AlScN2 [R-3m]; MACE-MPA-0 (machine-learned potential); volume: 10.0 Å³ per atom
antiperovskite SnCa3O; optB88-vdW; volume: 22.2 Å³ per atom [experimental value: volume = 22.59 Å³/atom (diffraction)]